the barium calcium titanium oxide BaCaTi2O6 in P4/mmm, tetragonal ((001) biaxial strain, ε_∥ = +1.5%, ε_⊥ = 0) was studied in rigid-ion Morse (force field), where its lowest zone-center optical phonon frequency (negative if imaginary) equals 82.65 cm^-1.
Within DFT-PBE, CaTi2O5 in Pmmn is found to have a distance from Ti to its farthest first-shell neighbor of 2.072 angstrom.
Within DFT-PBE, the gallium aluminum sulfide GaAl3S6 in R3, rhombohedral (-0.8% biaxial strain parallel to (0001)) is found to have a lowest zone-center optical phonon frequency (negative if imaginary) of 107.5 cm^-1, an average electronic part of the relative permittivity of 7.995, a mean long-wavelength refractive index of 2.827 and an optical birefringence (extraordinary minus ordinary) of 0.047.
Within DFT-PBEsol, the Ti-Mo-Al compound Ti3MoAl8 in Imm2, orthorhombic (-2% strain applied along the [100] axis) is found to have a distance from Al to its farthest first-shell neighbor of 2.901 angstrom and an average Poisson strain of 0.720 %.
Within PET-OMat-S (machine-learned potential), the Y-Fe-Al compound YFe4Al8 in I4/mmm, tetragonal (-1.6% biaxial strain parallel to (001)) is found to have a strain energy of 7.257 meV/atom and a mean in-plane stress σ_∥ (positive = tensile) of -5.062 GPa.
Within GFN1-xTB (tight binding), AlB5N6 in P-62m, hexagonal (-1.5% strain applied along the [1-100] axis) is found to have a strain energy of 4.005 meV/atom and a uniaxial stress σ (positive in tension) of -8.396 GPa.
Within rSCAN, SnZnS2 in P4/mmm (remark: doubtful: it includes the strain energy of another functional's geometry) is found to have an enthalpy of formation of -0.01 eV atom⁻¹.
Within rigid-ion Morse (force field), Ba2SrZr3O9 in Pmm2 (remark: doubtful) is found to have a lowest zone-center optical phonon frequency (negative if imaginary) of 69.78 cm^-1.
AgSbHf2O6 in R3, rhombohedral was studied in DFT-PBE, where its ρ equals 7.161 g/cm^3, its mean nearest-neighbour (NN) spacing equals 2.051 angstrom and its lattice parameter along the a axis equals 5.561 angstrom.
GeSnSe4 in P-3m1 was studied in PBE+D3(BJ), where its bulk modulus K equals 37 GPa.
the tungsten chromium oxide WCrO6 in Cmm2, orthorhombic ([010], [001] shear strain component = +1.8%) was studied in DFT-PBEsol (remark: doubtful), where its hole effective mass m_h* harmonically averaged over directions equals 1.781 m_0.
InGa2PBi2 in I-4m2, tetragonal (-3% biaxial strain parallel to (001)) was studied in PET-OMAD-S (machine-learned potential), where its atomic volume equals 28.4 Å3/atom.
L10 NiFe in P4/mmm (+1.5% biaxial strain in the (100) plane) was studied in SevenNet-l3i5 (machine-learned potential) (remark: without LO-TO splitting), where its highest-frequency Γ mode without LO–TO splitting equals 218 cm^-1.
TaW3O8 in Pmmm was studied in DFT-PBEsol (remark: doubtful: it includes the strain energy of another functional's geometry), where its enthalpy of formation equals -2.09 eV atom⁻¹.
Within DFT-r2SCAN, the lanthanum zirconium silicide LaZr3Si4 in Pm, monoclinic is found to have a lattice parameter along the a axis of 5.512 angstrom, a unit-cell edge length b of 3.817 angstrom, a length of lattice vector c of 7.460 angstrom, a ρ of 5.556 g/cm^3, a mean nearest-neighbour (NN) spacing of 2.636 angstrom and a β (conventional cell) of 91.75 °.
Ga3InSeS3 in P3m1, trigonal (-3% strain applied along the [0001] axis) was studied in PBEsol+D3(BJ), where its calculated smallest valence-to-conduction band gap at the same k-point equals 0.946 eV.
As measured, In5P3As2 (alloy, F-43m) has a band gap of 0.93 eV (film, 4 K, photoluminescence). In5P3As2 in Cm (+2.4% uniaxial strain along [010], other dimensions held) was studied in DFT-PBEsol (remark: doubtful: the gap is so narrow that the bands may be crossed or inverted), where its calculated band gap equals 0.03 eV.
Within vdW-DF-C09, the cadmium manganese telluride CdMn3Te4 in P-3m1, trigonal (moments aligned ferromagnetically) (remark: doubtful: it includes the strain energy of another functional's geometry) is found to have an enthalpy of formation of 0.05 eV atom⁻¹.
Measurements on InN (P63mc) find a bulk modulus of 125.5 GPa (wurtzite, fitted with unusually high pressure derivative 12.7, angle-dispersive X-ray diffraction). Within DFT-PBEsol, wurtzite indium mononitride in P63mc, hexagonal is found to have a bulk modulus K of 135 GPa.
Within PET-MAD-S 1.6 (machine-learned potential), rutile tungsten(IV) oxide in P42/mnm, tetragonal is found to have a Hill shear modulus of 152.2 GPa, an isotropic Young's modulus in the Voigt–Reuss–Hill (VRH) scheme of 385.5 GPa, a C11 of 420.5 GPa, a C12 of 325.4 GPa, a C13 of 126.9 GPa and a C33 of 493.9 GPa.
Within DFT-PBEsol, aluminum(III) oxide in Pnnm, orthorhombic (remark: doubtful) is found to have a hole effective mass m_h* harmonically averaged over directions of 2.319 m_0.
Within DFT-PBE, CoIr2NiSi4 in Pm (-1.5% biaxial strain in the (001) plane) is found to have an atomic volume of 13.2 Å3/atom.
Within SevenNet-0 (machine-learned potential), δ-tungsten monocarbide is found to have a lowest zone-center optical phonon frequency (negative if imaginary) of 402.2 cm^-1.
titanium orthosilicate in Pmma, orthorhombic was studied in DFT-PBEsol, where its calculated smallest valence-to-conduction band gap at the same k-point equals 3.345 eV.
Within DFT-r2SCAN, LiTaO3 in R-3c (+3% biaxial strain in the (0001) plane) is found to have a hole effective mass m_h* harmonically averaged over directions of 1.899 m_0 and a mean in-plane stress σ_∥ (positive = tensile) of 8.050 GPa.
Within rev-vdW-DF2, germanium(II) fluoride in P212121, orthorhombic (+1% biaxial strain parallel to (100)) is found to have a conduction-band effective mass of 1.18 m_0.
Within SevenNet-0 (machine-learned potential), MgTiO3 in P4mm (remark: doubtful: the cell is unstable against strain in DFT) is found to have a C11 of 157.2 GPa, a C12 of 26.55 GPa, a C13 of 28.27 GPa, a C33 of 59.43 GPa and a C44 of -545.5 GPa.
trisodium nitride in P6/mmm, hexagonal ([0001], [1-100] shear strain component = +1.12%) was studied in DFT-PBEsol, where its calculated band gap equals 0.00 eV.
Within PET-MAD-S 1.6 (machine-learned potential), ZrTa2Nb3N6 in C2/m (at 8 GPa) is found to have an atomic volume of 10.7 Å3/atom.
Within DFT-r2SCAN, the rubidium lithium magnesium fluoride RbLiMgF4 in P4/mmm, tetragonal (under 2 GPa pressure) is found to have a calculated band gap of 6.51 eV.
Within PBE+U, the silver chromium tantalum oxide AgCrTaO5 in C2/c, monoclinic is found to have an enthalpy of formation of -2.20 eV atom⁻¹.
Within HSE06@PBE, the indium gallium aluminum nitride InGaAl2N4 in Cm, monoclinic (-2.4% strain applied along the [010] axis) is found to have a calculated smallest valence-to-conduction band gap at the same k-point of 2.992 eV.